ZnTe (F-43m) (+2.25% shear strain between [001] and [110]) was studied in HSE, where its calculated band gap Eg equals 2.15 eV. Experimentally, unstrained ZnTe (F-43m) has a band gap of 2.26 eV (298 K). Ca2Cd2AsS2Cl (Imm2) was studied in HSE, where its calculated band gap Eg equals 1.30 eV. Within DD-RSH-CAM, Ca2 F6 Hg1 (Immm, no. 71) (biaxial ε∥ = -2.4%, (001) plane) is found to have a calculated band gap Eg of 8.51 eV. Within HSE, Ca1 O6 Pb1 W1 (P312, no. 149) is found to have a calculated band gap Eg of 2.94 eV. Within GGA-PBEsol, In2AlNAs2 (P3m1) (on the lattice of In2AlNSb2) is found to have a calculated band gap Eg of 0.00 eV. Within DSH, Cd1 Cs1 Na1 Se2 (I-4m2, no. 119) is found to have a calculated band gap Eg of 2.81 eV. Within PBEsol+U, In1 Lu1 O1 Se2 (P4/nmm, no. 129) is found to have a calculated band gap Eg of 0.50 eV. Cl6 K1 Na2 Y1 (R3, no. 146) was studied in DFT-LDA, where its calculated band gap Eg equals 5.25 eV. Se1 V1 (P6_3/mmc, no. 194) (+2% [0001] uniaxial strain) was studied in GGA-PBEsol (remark: not the ground state), where its calculated band gap Eg equals 0.00 eV. Within HSE, Sc6 Si1 Sn2 Te3 (C2/m, no. 12) (at 2 GPa) is found to have a calculated band gap Eg of 0.00 eV. Within DFT-LDA, Al2GaAsP2 (I-4m2) is found to have a calculated band gap Eg of 1.39 eV. Within GGA-PBEsol, ScTiV2P2 (I4mm) is found to have a calculated band gap Eg of 0.00 eV. Within HSE, Y3ScO6 (R-3) is found to have a calculated band gap Eg of 6.23 eV. Cl1 F3 H2 Na2 (Pm, no. 6) (biaxial ε∥ = +1.5%, (001) plane) was studied in HSE, where its calculated band gap Eg equals 6.24 eV. Within PBE0, Al2 Ca1 Se2 Te2 (Pnc2, no. 30) is found to have a calculated band gap Eg of 3.38 eV. Pd1 Si1 (P4/nmm, no. 129) was studied in MS1, where its calculated band gap Eg equals 0.00 eV. When Pd1 Si1 (B31, Pnma) is measured, the band gap is 0 eV (a metal, no gap). F6 H1 Hf1 Tl1 (P1, no. 1) was studied in HSE12, where its calculated band gap Eg equals 7.34 eV. Sr3In2O5Se (P4/mmm) was studied in HSE, where its calculated band gap Eg equals 1.83 eV. Cu3 Ru1 (Pmmm, no. 47) was studied in HSE, where its calculated band gap Eg equals 0.00 eV. Within HSEsol, C1 Si9 (R3m, no. 160) is found to have a calculated band gap Eg of 0.00 eV. Ge1 Mg2 O4 (Imma, no. 74) (+2% [001] uniaxial strain, lateral dimensions fixed) was studied in r2SCAN+D3(BJ), where its calculated band gap Eg equals 3.78 eV. When Ge1 Mg2 O4 (spinel, Fd-3m) is measured, the optical gap is 5.1 eV (film, spectroscopic ellipsometry). NaFe2BiO6 (R3) was studied in HSE, where its calculated band gap Eg equals 0.99 eV. O4 Si1 Ti1 (I-4, no. 82) was studied in r²SCAN, where its calculated band gap Eg equals 4.56 eV. Within r2SCAN+rVV10, Co1 Ni5 (P4/mmm, no. 123) is found to have a calculated band gap Eg of 0.00 eV. AlB2P2As (Imm2) (+1% biaxial strain in the (100) plane) was studied in LDA+SOC (remark: doubtful: the gap is so narrow that the bands may be crossed or inverted), where its calculated band gap Eg equals 0.08 eV. Sb3AlN3P (P3m1) was studied in SCAN+rVV10 (remark: doubtful: the gap is so narrow that the bands may be crossed or inverted), where its calculated band gap Eg equals 0.09 eV. KPSSe2 (Immm) was studied in HSE, where its calculated band gap Eg equals 2.15 eV. Ge3 Si3 Sn2 (Pm, no. 6) was studied in vdW-DF3-opt2, where its calculated band gap Eg equals 0.00 eV. BaRh2Sn (R-3m) (-0.75% uniaxial strain along [0001]) was studied in HSE, where its calculated band gap Eg equals 0.00 eV. w-AlN was studied in HSE, where its calculated band gap Eg equals 5.63 eV. In experiments on it, the band gap is 6.19 eV (7 K). Ta4Nb3 (P6/mmm) was studied in HSE12, where its calculated band gap Eg equals 0.00 eV. Within HSE, Ba1 Ni1 O3 (P6_3mc, no. 186) is found to have a calculated band gap Eg of 3.16 eV.